Simulation summary

crystal & symmetry & system & functional & remark & result & experiment \\
\hline
YCrO3 & Pnma & +2% biaxial strain in the (100) plane, other dimensions held & PBE & not the ground state; doubtful & conduction-band effective mass 2.21 m₀ & - \\
NbSSe & - & sheet & r2SCAN+rVV10 & - & density of states N(E) averaged over approximately E$_F$ ± 0.2 eV 0.948 states/eV per atom & - \\
GeIn$_2$Te$_4$ & - & sheet & PBEsol & - & E$_{vac}$ − E$_F$ 5.18 eV & - \\
lithium chromium vanadium oxide Li$_4$CrVO$_6$ & C2/c, no. 15 & - & PBE+U & - & a-axis length 5.062 Å; unit-cell parameter b 8.737 Å; unit cell dimension c 9.720 Å; cell angle beta (conventional cell) 99.60 degrees & - \\
sodium lanthanum titanate & P4/mmm, no. 123 & - & MACE-MPA-0 (machine-learned potential) & without LO-TO splitting & top zone-centre optical mode 781 cm⁻¹ & - \\
barium lead zirconium oxide BaPbZr$_2$O$_6$ & P4/mmm, no. 123 & - & LAK & - & conduction-band effective mass 0.86 m₀ & - \\
Mg$_4$SiGe & R$\bar{3}$m, no. 166 & under biaxial strain of +0.8% in the (0001) plane & PBE & - & lowest optical-branch frequency at the BZ center (negative for an imaginary mode) 95.74 cm⁻¹ & - \\
iron(II) iodide & P$\bar{3}$m1, no. 164 & under biaxial strain of -1.5% in the (0001) plane & rev-vdW-DF2 & - & a-axis length 3.900 Å; unit cell dimension c 6.686 Å; D$_{calc}$ 5.837 g/cm^3; mean nearest-neighbor separation 2.787 Å; minimum first-shell distance around Fe 2.787 Å; maximum distance from Fe to its first-shell neighbors 2.787 Å & unstrained FeI2 (CdI2 type, P-3m1): a = 4.04, c = 6.74 Å; unstrained FeI2 (hexagonal, P-3m1): density 5.31 g/cm³ \\
scandium aluminum nitride Sc$_2$AlN$_3$ & C2/m, no. 12 & - & PBEsol & - & volume 10.3 Å³ per atom & - \\
sodium lithium copper selenide NaLiCu$_2$Se$_2$ & P4mm, no. 99 & ε_[001] = +3%, uniaxial & PBEsol & - & lowest optical-branch frequency at the BZ center (negative for an imaginary mode) 66.35 cm⁻¹ & - \\
copper(I) tetrabromoaluminate & C2/m, no. 12 & - & PBE+D3(BJ) & - & volume 24.4 Å³ per atom & CuAlBr4 (P-42c): volume 29.04 Å³/atom (293 K, diffraction) \\
Ta3WS8 & Imm2 & - & PBE+D3(BJ) & - & D$_{calc}$ 7.349 g/cm^3; mean nearest-neighbor separation 2.444 Å; a-axis length 3.267 Å; unit-cell parameter b 24.02 Å; unit cell dimension c 5.662 Å; average Ta-site bond length (6 nearest neighbors) 2.459 Å & - \\